KBC9N3F5 (P21/c): calculated and measured properties

### Volume
| source | value | notes |
|---|---|---|
| experiment | 14.65 Å³/atom | 123 K, diffraction |
| r2SCAN | 14.81 Å³/atom | calculated |